Computed values

[DFT-PBE] anatase-type SnO2: conduction-band effective mass = 0.21 mₑ; vs expt.: SnO2 (rutile, P42/mnm): electron mass 0.24 m_e
[DFT-PBEsol] ordered CdS0.25Se0.5Te0.25 (space group P3m1), ε_biax = +2% in the (0001) plane: εzz (z normal to the (0001) plane) = -1.865 %
[DFT-PBEsol] ordered W0.5Mo0.5O3 (space group P21): formation energy per atom = -2.10 eV atom⁻¹
[MACE-MPA-0 (machine-learned potential)] LiVO2 (space group I41/amd), +2.4% uniaxial strain along [110]: atomic volume = 9.7 Å³/atom
[DFT-r2SCAN] chromium titanium oxide Cr2Ti4O11 (space group C2/m): maximum local spin moment = 3.030 μB
[DFT-r2SCAN] 3C-GaP: atomic volume = 20.6 Å³/atom; vs expt.: volume 20.24 Å³/atom (diffraction)
[DFT-PBEsol] TaHf3S6Se2, two-dimensional structure, under an in-plane biaxial strain of +3%: mean nearest-neighbour distance = 2.538 Å, geometric thickness (center to center of the outermost atoms) = 3.175 Å, shortest center-to-vertex distance in the S coordination polyhedron = 2.471 Å, d_max from S to its first coordination shell = 2.569 Å
[GFN1-xTB (tight binding)] ordered WS1.25Se0.75 (space group Cm), Cm ordering, 25% unlike pairs: atomic volume = 17.7 Å³/atom
[DFT-PBEsol] Pd2Ag7Cu3Sn4 (space group Pm): shortest center-to-vertex distance in the Pd coordination polyhedron = 2.733 Å, d_max from Pd to its first coordination shell = 3.140 Å
[DFT-PBEsol] lanthanum scandium titanium oxide La2ScTiO6 (space group P4/mmm), using the La2ScAlO6 cell parameters: mean nearest-neighbour distance = 2.097 Å, avg. NN distance at the Ti site (6 neighbors) = 1.936 Å
[DFT-PBEsol] fluorite-type MgF2: formation energy per atom = -3.43 eV atom⁻¹; vs expt.: MgF2 (P42/mnm): formation enthalpy -263.5 kcal/mol, or -3.809 eV/atom (single crystal, 298 K)
[DFT-PBEsol] Cu2SSe (space group P3m1), +2% biaxial strain in the (0001) plane: εzz (z normal to the (0001) plane) = -0.967 %
[PET-MAD-S 1.6 (machine-learned potential)] ordered Zn3As1.5P0.5 (space group R-3m): formation energy per atom = -0.07 eV atom⁻¹
[DFT-PBE] Ga3As3N8 (space group Pm): atomic volume = 13.0 Å³/atom
[PET-MAD-S 1.6 (machine-learned potential)] rutile (TiO2), ε_biax = +1.5% in the (100) plane: wavenumber of the lowest-lying optical phonon at the Brillouin zone centre (negative if imaginary) = -159.5 1/cm
[PBE0@PBE] lanthanum lutetium aluminum oxide LaLuAl2O6 (space group R32), ε_biax = +3% in the (0001) plane: calculated lowest direct bandgap = 7.106 eV
[DFT (LDA)] lanthanum iridium germanide LaIrGe3 (space group I4mm): atomic volume = 19.1 Å³/atom
[MS2] Ta-Ru-Ir-Co compound TaRuIrCo (space group Pmmm), -0.8% [100] uniaxial strain: DOS within ~0.2 eV of EF = 0.744 states/eV per atom, average electron speed at the Fermi level = 4.003 10⁵ m/s
[DFT (LDA)] Cu-Ag-In compound Cu2Ag5In3 (space group Pm), ε_biax = -3% in the (001) plane: DOS within ~0.2 eV of EF = 0.337 states/eV per atom
[DFT-PBEsol] vanadium nickel silicide VNiSi (space group F-43m): crystal density = 5.744 g cm⁻³, mean nearest-neighbour distance = 2.347 Å, unit cell dimension a = 5.420 Å, avg. NN distance at the Ni site (8 neighbors) = 2.347 Å
[DFT-PBEsol] CrKAs2O7 (space group C2), ε_biax = -4.5% in the (001) plane (remark: doubtful: the cells may differ in a second way, such as a distortion that only some of them made, so their differences needn't come from the stated change): conduction-band effective mass = 0.72 mₑ
[PW91] strontium aluminum tin oxide SrAl2SnO6 (space group R32): conduction-band effective mass = 0.24 mₑ
[MACE-MPA-0 (machine-learned potential)] tin niobium germanide SnNb3Ge4 (space group Pmm2): formation energy per atom = 0.17 eV atom⁻¹
[DFT-PBEsol] MgAgAs-type PtTiGe, ε_biax = -0.8% in the (001) plane (remark: without LO-TO splitting): ω_max(Γ) = 252 1/cm